First-principles data

Compound	Symmetry	Case	measured	Theory	Remark	Result
cubic calcium tin oxide	-	-	CaSnO3 (Pnma): shear modulus = 88 GPa (powder, ultrasonic interferometry)	PW91	-	G_Hill 84.72 GPa; aggregate Young's modulus Y (VRH) 214.3 GPa; elastic stiffness coefficient c11 297.7 GPa; elastic stiffness coefficient c12 78.73 GPa; elastic stiffness coefficient c44 71.29 GPa; νH 0.265
SnSi5Ge6	P3m1	neutral O interstitial, 36-atom cell, from the pure elements	-	DFT (PBEsol)	doubtful	formation energy -2.22 eV
L12 PdNi3	-	gold on the nickel site (Au_Ni), 16.7% Au	-	DFT (PBE)	-	doped-site bond distance d_avg, averaged over the 12 nearest neighbours 2.642 Å; volume change per atom 7.732 %
AuCuO	Cmme	neutral Cu vacancy, 24-atom cell	-	DFT (PBEsol)	-	mean outward displacement of first-shell atoms from the defect site -0.190 Å; largest host-atom relaxation distance 0.191 Å
orthorhombic Cu2WP2Cl2	Fmm2, No. 42	2D sheet, 2 layers	-	r2SCAN+D3(BJ)	-	mean distance to the closest neighbouring atom 2.265 Å; distance between the outermost atomic planes 8.003 Å; mean layer spacing 5.243 Å
ThTl3	-	thin film exposing the (111) face, about 11 Å thick, with Lu for the outermost Th	-	r2SCAN+SOC	doubtful	average DOS within approximately ±0.2 eV of the Fermi level 0.661 states/eV per atom
ZnSe	-	(10-10) film, about 10 Å thick, with Te for the outermost Se	-	HSE06 hybrid DFT	-	electron affinity χ 3.23 eV
LiSn2As2	R-3m	(11-20) surface, 8.0 Å film	-	DFT (PBEsol)	-	average DOS within approximately ±0.2 eV of the Fermi level 0.312 states/eV per atom
monoclinic FeNiS4(110) surface	P2/m, No. 10	10.8 Å film	-	DFT-LDA	doubtful	work function 5.05 eV
rhombohedral NaBiSSe	R3m, No. 160	-	-	PET-OMat-S (machine-learned potential)	-	V/N 26.0 Å^3/atom
PdCoO2 delafossite(11-20) surface	-	7.0 Å film	-	r2SCAN meta-GGA	-	average DOS within approximately ±0.2 eV of the Fermi level 0.273 states/eV per atom
Au2AgSn	Cmcm	(001) surface, 4.9 Å film	-	PET-MAD-S 1.6 (machine-learned potential)	-	surface energy 0.58 J/m^2
PbGe9	Cm	-	-	DFT (PBEsol)	-	unit-cell parameter a 7.094 Å; lattice parameter b 4.097 Å; unit cell dimension c 17.05 Å; density 5.827 g/cm3; mean distance to the closest neighbouring atom 2.483 Å; average distance from Pb to its 4 nearest neighbors 2.657 Å
ThAu2	P6/mmm	-	-	DFT (PBEsol)	-	average DOS within approximately ±0.4 eV of the Fermi level 0.663 states/eV per atom
orthorhombic ordered NiGe0.5Si0.5(110) surface	Pmm2, No. 25	4.6 Å film	-	DFT (PBE)	-	surface energy 0.81 J/m^2
trigonal In2Ga2SSe3	P3m1, No. 156	lead on the gallium site (Pb_Ga) (next to 1 In and 3 Se), under +1% of biaxial strain in the (0001) plane (on the ordered crystal's own axes), 1 in 8	-	PBE+D3(BJ)	doubtful: the moment doesn't fit the electron count, so bands are partly filled on this k-mesh	calculated energy of the lowest unoccupied state relative to the highest occupied state 0.000 eV
tetragonal In4PAsSb2	I-4, No. 82	tin on the antimony site (Sn_Sb) (site 1 of 2), 1 in 8	-	r2SCAN meta-GGA	-	unit-cell parameter a 6.313 Å; unit cell dimension c 12.41 Å; doped-site bond distance d_avg, averaged over the 4 nearest neighbours 2.787 Å; volume change per atom 0.030 %
rhombohedral Li2Mg4CoAu(11-20) surface	R-3m, No. 166	11.3 Å film	-	r2SCAN meta-GGA	-	work function 3.86 eV
Bi6Sb2Se7S5	-	2D sheet	-	DFT (PBEsol)	-	enthalpy of mixing from the two-dimensional end members Bi3SbSe6 and Bi3SbS6 of the same structure type 5.773 meV/atom
tetragonal GaBP2(100) surface	P-4m2, No. 115	15.8 Å film	-	r2SCAN+rVV10	-	calculated smallest direct gap 0.378 eV
monoclinic ordered Hf0.5Zr0.5O2(010) surface	P21/m, No. 11	7.2 Å film	-	DFT-LDA	-	ionization potential 6.31 eV
hexagonal Pd6Si2Ge	P-6, No. 174	-	-	DFT (PBE)	doubtful: it includes the strain energy of another functional's geometry	ΔHf -0.63 eV atom⁻¹
Mg2Cd2SSeTe2	Pmm2	-	-	DFT (PBEsol)	doubtful	directionally averaged hole effective mass (harmonic mean) 0.299 mₑ
rhombohedral WSSe	R3m, No. 160	2D sheet, 3 layers	-	DFT (PBE)	doubtful	ionization potential 3.67 eV